Task: estimate the DFT-PBEsol result for Ti in Fm-3m.
Answer: volume 16.7 Å3/atom
Experimentally, Ti (P63/mmc) has a volume of 17.66 Å³/atom (diffraction).

Q: What does PET-OMat-S (machine-learned potential) give for rock-salt SrO in Fm-3m, #225 ((001) biaxial strain, ε = -1%)?
A: The volume is 17.4 Å3/atom.
Measurements on unstrained SrO (Fm-3m) find a volume of 17.19 Å³/atom (298 K, diffraction).

Task: estimate the Stillinger-Weber (force field) result for zinc-blende ZnSe in F-43m (-1% biaxial strain in the (001) plane).
Answer: volume 22.6 Å3/atom
In experiments on unstrained ZnSe (F-43m), the volume is 22.55 Å³/atom (diffraction).

Task: estimate the r2SCAN+D3(BJ) result for CdTe ((111) biaxial strain, ε = +1.5%).
Answer: volume 35.3 Å3/atom
In experiments on unstrained CdTe (F-43m), the volume is 34.01 Å³/atom (diffraction).

Q: What does PET-OMAD-S (machine-learned potential) give for LiPtGa2 in Fm-3m?
A: The volume is 14.1 Å3/atom.
Measurements on it find a volume of 13.87 Å³/atom (diffraction).

Q: What does r2SCAN+rVV10 give for AgZn in Fd-3m, #227?
A: The volume is 15.5 Å3/atom.
When AgZn (Pm-3m) is measured, the volume is 15.72 Å³/atom (diffraction).

Q: What does PET-MAD-S 1.6 (machine-learned potential) give for LuScInN3 in I4mm, #107?
A: The volume is 12.4 Å3/atom.

Q: What does AM05 give for AlCu in R-3m?
A: The volume is 13.3 Å3/atom.
In the lab, AlCu (C2/m) shows a volume of 14.03 Å³/atom (diffraction).

Q: What does LAK give for K2PtBr4 in P4/mmm, #123?
A: The volume is 33.6 Å3/atom.

Task: estimate the PBE+D3(BJ) result for GaAlPSb in Pmm2, #25 (-2.4% strain applied along the [010] axis).
Answer: volume 24.0 Å3/atom

Task: estimate the DFT-PBEsol result for Al ((110) biaxial strain, ε = +1%) (remark: doubtful: the k-mesh, or the interpolation on it, may be too coarse).
Answer: volume 16.4 Å3/atom
As measured, unstrained Al (Fm-3m) has a volume of 16.60 Å³/atom (diffraction).

Task: estimate the DFT-r2SCAN result for TiSe2 in Pbcn, #60.
Answer: volume 22.1 Å3/atom
Experiment gives TiSe2 (P-3m1) a volume of 21.60 Å³/atom (diffraction).

Task: estimate the BLYP result for Pt.
Answer: volume 16.7 Å3/atom
As measured, it has a volume of 15.09 Å³/atom (diffraction).

Q: What does DFT-PBE give for Mo?
A: The volume is 15.8 Å3/atom.
In the lab, Mo (Im-3m) shows a volume of 15.58 Å³/atom (diffraction).

Task: estimate the DFT-PBEsol result for O3-NaCoO2 (at p = 5 GPa).
Answer: volume 9.0 Å3/atom

Q: What does DFT-r2SCAN give for B1 TaC (at p = 5 GPa)?
A: The volume is 10.9 Å3/atom.
As measured, TaC (Fm-3m) at ambient pressure has a volume of 11.04 Å³/atom (diffraction).

Task: estimate the PET-OMAD-S (machine-learned potential) result for LiBO2 in I-42d (-0.75% biaxial strain in the (001) plane).
Answer: volume 7.1 Å3/atom
In the lab, unstrained LiBO2 (P21/c) shows a volume of 9.26 Å³/atom (diffraction).

Task: estimate the PET-OMAD-S (machine-learned potential) result for MoP in P-6m2.
Answer: volume 14.1 Å3/atom
Measurements on it find a volume of 14.35 Å³/atom (diffraction).

Task: estimate the DFT-r2SCAN result for Ni2AgSi in Fm-3m, #225.
Answer: volume 12.3 Å3/atom

Q: What does SCAN give for B3 AlP ((001) biaxial strain, ε = -3%)?
A: The volume is 19.8 Å3/atom.

Q: What does DFT-PBEsol give for rock-salt MgS?
A: The volume is 17.4 Å3/atom.
As measured, it has a volume of 17.61 Å³/atom (diffraction).

Task: estimate the rVV10 result for Na in Im-3m (-1% biaxial strain in the (110) plane).
Answer: volume 34.4 Å3/atom
Experimentally, unstrained Na (Im-3m) has a volume of 37.98 Å³/atom (78 K, diffraction).

Task: estimate the DFT-PBEsol result for BaAl4 in Fmmm, #69.
Answer: volume 22.9 Å3/atom

Task: estimate the DFT (LDA) result for AlBP2 in R3m, #160 (+2% strain applied along the [11-20] axis).
Answer: volume 15.9 Å3/atom